Simulation summary

We ran perturbation theory (r2SCAN) on chalcopyrite cadmium germanium phosphide (temperature: 600, bands: hse06, carriers: electrons, doping: 19) and found that its electronic permittivity, as AMSET was given it is 10.8.

When In2BiTe [R-3m] is calculated with r2SCAN, intrinsic part, bands filled at 300 K, the spin Hall conductivity in r2SCAN with the spin along its own flow is 70 ħ/e S/cm and the spin Hall conductivity in r2SCAN is 314 ħ/e S/cm.

When CoRu4Si (cobalt ruthenium silicide) [P4/mmm, #123] is calculated with r²SCAN, the bulk modulus is 280 GPa.

When Ca3Ti2O7 (calcium titanium oxide) [Cmcm, #63] is calculated with HSE, the theoretical least direct gap is 3.81 eV. In the lab, Ca3Ti2O7 (Cmc21) shows a band gap of 3.94 eV (single crystal, 300 K, optical absorption).

We ran r²SCAN on Pt2NiGe (platinum nickel germanide) [Fmmm, #69] and found that its volume is 13.9 Å³/atom.

When Cr4GeS8 [F-43m, #216] is calculated with r2SCAN, Reuss's bound at 300 K, the Reuss bulk modulus at 300 K by r2SCAN is 60.8 GPa.

When the Hf-Ga-Sn compound Hf5GaSn3 [P63/mcm, #193] is calculated with r2SCAN+rVV10, the bulk modulus is 128 GPa.

We ran r2SCAN+DMFT at 600 K with a fixed double counting, paramagnetic, with an assumed rate for phonons on L10 MnPd and found that its resistivity at 600 K by DMFT is 115 μΩ cm and its paramagnet's Seebeck coefficient at 600 K by DMFT is 24 μV/K.

We ran r²SCAN on the (211) surface of beta′-AgZn and found that its surface energy is 1.01 J/m2.

We ran r²SCAN on the Fe-Co compound FeCo8 [I4/mmm, #139] and found that its volume is 10.9 Å³/atom.

When bismuth telluroiodide [P3m1, #156] is calculated with r2SCAN+D4, the net magnetic moment is 0.00 μB/atom.

When ZrNb2N2 (zirconium niobium nitride) [R-3m, #166] is calculated with r²SCAN, the spin polarisation of the current, negative for the minority spin is 0.00 %, the lowest plasma frequency of any direction is 5.16 eV, the highest plasma frequency of any direction is 5.39 eV, the resistivity times mean free path is 11.0 10⁻¹⁶ Ω m², the resistivity times mean free path, along the best axis is 10.9 10⁻¹⁶ Ω m² and the resistivity times mean free path, along the worst axis is 11.2 10⁻¹⁶ Ω m².